DFT results

DFT (r2SCAN) run on Mg2RhTaO6 (R3) finished: theoretical electronic band gap = 2.59 eV
Our DFT code (PBE-D3) run on CHI3 structure finished: crystal lattice energy = 93.9 kJ/mol, molar volume (VM) = 86.0 cm³/mol
hybrid DFT (HSE06) run on Cs2Cd2O3 (C2/m) finished: theoretical electronic band gap = 2.37 eV
DFT-PBEsol run on 10 µm thick, 2.3×10¹⁶ cm⁻³ doped wurtzite AlGaN2 drift region finished: formation energy relative to the binaries = 7.9 meV atom⁻¹
DFT (r2SCAN) run on MgInRhO4 (Imma) finished: net magnetization = 0.00 μB/atom
HSE (33% exact exchange) defect energies in mass action run on Ag-doped SnS (10^19.1 cm⁻³) grown at 300 °C with an anion share of 1 finished: log10 hole carrier concentration (cm-3) = 19.10, compensating charge density (log10 of the value in cm⁻³) = 13.75, dopant chemical potential relative to saturation = 0.00737 eV
r2SCAN+rVV10 run on Cs2TeF6 (P63mc) finished: mass density = 4.56 g/cm³, energy relative to competing phases = -11 meV atom⁻¹, E_coh = 3.75 eV/atom
hybrid DFT (HSE06) run on Tl2Cu3AlSe4 (P42/mcm) finished: theoretical lowest direct bandgap = 1.47 eV
DFT (r2SCAN) run on Ca3MgV2O9 (C2/c) finished: theoretical electronic band gap = 2.52 eV
DFT (r2SCAN) run on AcPt2Si2 (101) surface (P4/nmm) finished: specific surface energy = 1.31 J/m²
Our DFT code (PBEsol) run on Si: the Si(001) surface with 1 Cl and 2 Ge added, structure 82f980 finished: E − E_initial = -1.26 eV
r2SCAN+rVV10 run on 2H-molybdenum disulfide (P63/mmc) finished: cell volume per atom = 18.1 A^3/atom; vs observed: volume 17.73 Å³/atom (diffraction)
DFT (r2SCAN) run on RbNa2BaH5 (C2) finished: mass density = 2.64 g/cm³, energy relative to competing phases = 28 meV atom⁻¹, E_coh = 2.22 eV/atom
DFT (r2SCAN) run on CoAl3O6 (R3) finished: formation energy per atom = -2.79 eV/atom
PBE bands corrected to HSE06 with PBE electron-phonon scattering, in energy-diffusion and device equations run on 8 um 2H-Al2GaInN4 with 2E15/cm3 doping finished: VBR = 2160 V, critical electric field = 2.85 MV/cm
DFT (r2SCAN) run on YCoGa2 (Cmcm) finished: theoretical electronic band gap = 0.00 eV
VASP (PBEsol with hybrid band edges) run on Zn-doped GaAs (10^18.6 cm⁻³) grown at 700 °C with an anion share of 0.8 finished: log10 hole carrier concentration (cm-3) = 18.60, compensating charge density (log10 of the value in cm⁻³) = 16.18, dopant chemical potential relative to saturation = -0.536 eV
r2SCAN+rVV10 run on PdHf2S6 (P-3m1), neutral S vacancy, S-rich limit finished: E_form = 1.48 eV
r2SCAN+rVV10 run on LiPtAl2 (111) surface (Fm-3m), alternate slab termination finished: specific surface energy = 1.47 J/m²
r2SCAN+rVV10 run on TlHfTeSe (P3m1) finished: formation energy per atom = -0.88 eV/atom
a hybrid's calculation of manganese's light (HSE06 ΔSCF on r2SCAN+U's structure, scaled to measurement) run on Mg2ZnCl6 (P-31m) finished: Eem(Mn²⁺) = 1.88 eV
DFT (r2SCAN) run on ZrPt2P2 (P-3m1) finished: formation energy per atom = -0.89 eV/atom
r2SCAN+rVV10 run on TiPd (P4/mmm) finished: cell volume per atom = 15.3 A^3/atom; vs observed: TiPd (Pm-3m): volume 16.08 Å³/atom (diffraction)
DFT (r2SCAN) run on DyNi2Ge2 (I4/mmm) finished: formation energy per atom = -0.72 eV/atom